Calculated properties

formula & symmetry & system & method & result & measured \\
\hline
tetragonal RbMg4P2Sb & P4/mmm & keeping the RbMg4P2As lattice & WC & computed lowest direct bandgap 0.981 eV & - \\
corundum-type indium sulfide & - & +1.5% shear deformation between [0001] and [1-100] & HSE06 hybrid DFT & computed lowest direct bandgap 1.688 eV; E_strain 0.328 meV atom⁻¹; tangential stress 0.315 GPa & unstrained In2S3 (β, I41/amd): smallest direct gap 2.03 eV (300 K, optical) \\
roquesite (copper indium sulfide) & - & - & HSE06 hybrid DFT & computed lowest direct bandgap 1.295 eV & band gap 1.5 eV (optical absorption and thermoreflectance) \\
orthorhombic Ga2Al3P3As2 & Imm2 & 1 GPa & HSE06 hybrid DFT & computed lowest direct bandgap 2.230 eV & - \\
tetragonal Cd2ZnSeTe2 & I-4m2 & keeping the Hg2ZnSeTe2 lattice & HISS & computed lowest direct bandgap 1.852 eV & - \\
trigonal MgCd2S3 & P3m1 & -3% equibiaxial strain in (0001), other strain components zero & r2SCAN+D3(BJ)-ATM & computed lowest direct bandgap 2.022 eV & - \\
hexagonal nitrogen (N) & P6_3/mmc & - & r2SCAN+D3(BJ) & computed lowest direct bandgap 7.473 eV & N2 (Pa-3): optical gap 8.5 eV (film, 6 K, VUV absorption) \\
3R-tungsten disulfide & R3m & uniaxial strain ∥ [11-20]: +1%, transverse dimensions constant & HSE06+D3(BJ) & computed lowest direct bandgap 2.256 eV & unstrained WS2 (3R, R3m): smallest direct gap 2.06 eV (77 K, A exciton transition energy, exciton binding not added) \\
cubic YPdAs & F-43m & - & r2SCAN meta-GGA & computed lowest direct bandgap 0.531 eV & - \\
rhombohedral CdHgZn2Te4 & R3m & - & r2SCAN meta-GGA & computed lowest direct bandgap 0.648 eV & - \\
In3GaAl2As6 & P-4m2 & - & HSE06 hybrid DFT & computed lowest direct bandgap 1.195 eV & - \\
tetragonal AgIn2AsSe2 & I-4m2 & - & HSE06 hybrid DFT & computed lowest direct bandgap 0.571 eV & - \\
rhombohedral Ga3AlN4 & R-3m & - & DFT-LDA & computed lowest direct bandgap 1.456 eV & Ga3AlN4 (alloy, P63mc): band gap 3.95 eV (film, 106 nm, 300 K, spectroscopic ellipsometry) \\
Al2In2PAsSb2 & Fmm2 & -1% uniaxial strain along [100] & HSEsol & computed lowest direct bandgap 0.843 eV; E_strain 0.773 meV atom⁻¹; uniaxial normal stress (compression negative) -0.916 GPa & - \\
NaCu3SSe & P3m1 & - & HSE03 & computed lowest direct bandgap 2.146 eV; hole effective mass (harmonic mean over directions) 0.657 m0 & - \\
tetragonal CaMgSe2 & P4/mmm & (100) plane strained biaxially by -0.5% & GLLB-SC & computed lowest direct bandgap 3.477 eV & - \\
Ge2ZrTiO8 & Cmm2 & - & DFT-LDA & computed lowest direct bandgap 1.642 eV & - \\
tetragonal RbMg4Bi3 & P4/mmm & - & HSE03 & computed lowest direct bandgap 0.954 eV & - \\
rhombohedral Sn3SSe5 & R3 & +1.2% shear deformation between [1-100] and [11-20] & RS-DDH & computed lowest direct bandgap 1.539 eV & unstrained Sn3SSe5 (alloy, P-3m1): optical gap 1.41 eV (300 K, piezoreflectance) \\
rhombohedral YOH & R-3m & - & RS-DDH & computed lowest direct bandgap 5.553 eV & - \\
CaHOF & R3m & +1.6% biaxial strain in the (0001) plane & optB88-vdW & computed lowest direct bandgap 4.737 eV & - \\
BaSr2CaSe4 & Cmmm & +1.5% biaxial strain in the (010) plane, other dimensions held & TPSSh & computed lowest direct bandgap 2.792 eV & - \\
2H-silicon carbide & - & uniaxial strain ∥ [1-100]: +1.6%, transverse dimensions constant & SCAN & computed lowest direct bandgap 4.349 eV & unstrained SiC (cubic, F-43m): smallest direct gap 6.0 eV (300 K) \\
tetragonal Ag2CdGeS4 & I-42m & uniaxial strain ∥ [100]: +2%, transverse dimensions constant & HSE06 hybrid DFT & computed lowest direct bandgap 1.591 eV; E_strain 2.120 meV atom⁻¹; uniaxial normal stress (compression negative) 1.441 GPa & unstrained Ag2CdGeS4 (orthorhombic, Pna2_1, Pna21): band gap 2.32 eV \\